r2SCAN meta-GGA predicts that Ni (nickel) has an elastic constant C12 of 175.7 GPa, an elastic constant C44 of 148.2 GPa, a largest spin moment on one atom of 0.822 μB, a Poisson's ratio (Hill average) of 0.288, a longitudinal speed of sound in a polycrystal of 6.319 km/s and a transverse speed of sound in a polycrystal of 3.447 km/s. As measured, it has a C12 of 147.3 GPa (cubic, single crystal, 298 K), a C44 of 118.5 GPa (298 K), an ordered moment of 0.6 μB (fcc, for Ni, 0 K, neutron diffraction), a Poisson's ratio of 0.3 (fcc, 298 K), a longitudinal speed of sound of 5.8 km/s (isotropic material) and a transverse speed of sound of 2.96 km/s (polycrystal, 293 K).

DFT (PBEsol) predicts that NiVSi in F-43m has an elastic constant C12 of 141.4 GPa, an elastic constant C44 of 92.72 GPa and a largest spin moment on one atom of 0.741 μB.

DFT-LDA predicts that fluorite-type tin dioxide (remark: doubtful) has an elastic constant C12 of 68.98 GPa and a Poisson's ratio (Hill average) of 0.358. Experiment gives SnO2 (P42/mnm) a Poisson's ratio of 0.29 (single crystal, Voigt-Reuss-Hill average of ultrasonic elastic constants).

DFT (PBEsol) gives CoZn in Pm-3m an elastic constant C12 of 169.0 GPa, an elastic constant C44 of 143.3 GPa, a largest spin moment on one atom of 0.653 μB and a Poisson's ratio (Hill average) of 0.332.

DFT (PBEsol) gives Heusler GaCo2Mn an elastic constant C12 of 194.1 GPa, an elastic constant C44 of 159.8 GPa, a largest spin moment on one atom of 2.574 μB, a Poisson's ratio (Hill average) of 0.314, a longitudinal speed of sound in a polycrystal of 6.255 km/s and a transverse speed of sound in a polycrystal of 3.257 km/s. Experiment gives it an ordered moment of 3 μB (L21, for Mn).

DFT (PBE) predicts that ferrite (iron) has an elastic constant C12 of 151.8 GPa, an elastic constant C44 of 102.2 GPa and a largest spin moment on one atom of 2.248 μB. Measurements on it find a C12 of 140 GPa (α, 298 K), a C44 of 117 GPa (bcc) and an ordered moment of 2.2 μB (bcc, for Fe, 0 K, neutron diffraction).

DFT (PBEsol) predicts that Co in Fm-3m has an elastic constant C12 of 202.5 GPa, an elastic constant C44 of 171.3 GPa, a largest spin moment on one atom of 1.690 μB, a Poisson's ratio (Hill average) of 0.292, a longitudinal speed of sound in a polycrystal of 6.598 km/s and a transverse speed of sound in a polycrystal of 3.574 km/s. In experiments on it, the C12 is 160 GPa (298 K), the C44 is 92 GPa (298 K) and the Poisson's ratio is 0.337 (β (fcc), 298 K). In experiments on Co (cubic close-packed (fcc), nanocrystalline, Fm-3m), the ordered moment is 1.8 μB (film, 21.6 nm, for Co, 300 K, SQUID magnetometry). In experiments on Co (fcc + hcp), the transverse speed of sound is 2.98 km/s (polycrystal, cast, mixed 33% fcc and 67% hcp). In experiments on Co (hcp, P63/mmc), the longitudinal speed of sound is 5798 m/s (polycrystal).

vdW-DF-C09 gives L12 FeNi3 in Pm-3m an elastic constant C12 of 183.0 GPa, an elastic constant C44 of 142.2 GPa and a largest spin moment on one atom of 2.863 μB. In experiments on FeNi3 (Pm-3m), the C12 is 148 GPa (298 K), the C44 is 124 GPa (298 K) and the ordered moment is 2.97 μB (Cu3Au type, for Fe, ordered, neutron diffraction).

DFT-LDA gives L12-ordered Pt3Ni an elastic constant C12 of 247.7 GPa, an elastic constant C44 of 133.1 GPa, a largest spin moment on one atom of 0.546 μB, a Poisson's ratio (Hill average) of 0.343, a longitudinal speed of sound in a polycrystal of 4.707 km/s and a transverse speed of sound in a polycrystal of 2.301 km/s.

DFT (PBE) gives ZnSnO3 (zinc metastannate) in R32 (remark: doubtful) an elastic constant C12 of 136.5 GPa.

DFT (PBEsol) gives L12 Pd3V an elastic constant C12 of 168.2 GPa, an elastic constant C44 of 127.1 GPa, a largest spin moment on one atom of 1.284 μB, a Drude plasma energy (mean over directions) of 4.152 eV, a resistivity times mean free path, ρλ (mean over directions) of 8.808 10⁻¹⁶ Ω m² and a Poisson's ratio (Hill average) of 0.300.

DFT (PBEsol) predicts that Ni2MnGa in Fm-3m has an elastic constant C12 of 181.8 GPa, an elastic constant C44 of 122.8 GPa, a largest spin moment on one atom of 3.190 μB and a Poisson's ratio (Hill average) of 0.393. Experiment gives Ni2MnGa (Fm-3m) a C12 of 143 GPa (L2_1), a C44 of 103 GPa (L2_1) and an ordered moment of 3.05 μB (for Mn, 220 K, powder neutron diffraction).

DFT (PBE) predicts that FeCo3 in Pm-3m has an elastic constant C12 of 171.2 GPa, an elastic constant C44 of 129.8 GPa, a largest spin moment on one atom of 2.623 μB, a Poisson's ratio (Hill average) of 0.313, a longitudinal speed of sound in a polycrystal of 6.071 km/s and a transverse speed of sound in a polycrystal of 3.165 km/s.

DFT (PBE) gives TiCrN2 in P4/mmm (using the CrZrN2 cell parameters) an elastic constant C12 of -4.12 GPa, an elastic constant C13 of 63.37 GPa, an elastic constant C33 of 241.8 GPa, an elastic constant C44 of 122.3 GPa, a largest spin moment on one atom of 2.791 μB and a Poisson's ratio (Hill average) of 0.164.

DFT (PBEsol) predicts that MnZn3 in Pm-3m (using the Ni3Mn cell parameters) has an elastic constant C12 of 228.7 GPa, an elastic constant C44 of 165.7 GPa, a largest spin moment on one atom of 1.484 μB, a Poisson's ratio (Hill average) of 0.310, a longitudinal speed of sound in a polycrystal of 6.748 km/s and a transverse speed of sound in a polycrystal of 3.538 km/s. In the lab, unstrained MnZn3 (α) shows an ordered moment of 2.5 μB (for Mn, neutron diffraction).

DFT (PBEsol) gives Ni2Fe in I4/mmm an elastic constant C12 of 72.20 GPa, an elastic constant C13 of 176.0 GPa, an elastic constant C33 of 319.1 GPa, an elastic constant C44 of 146.0 GPa and a largest spin moment on one atom of 2.539 μB.

DFT (PBEsol) gives PtVSi in F-43m (using the VNiSi cell parameters) an elastic constant C12 of 358.3 GPa, an elastic constant C44 of 71.16 GPa, a largest spin moment on one atom of 0.680 μB, a Poisson's ratio (Hill average) of 0.433, a longitudinal speed of sound in a polycrystal of 6.294 km/s and a transverse speed of sound in a polycrystal of 2.163 km/s.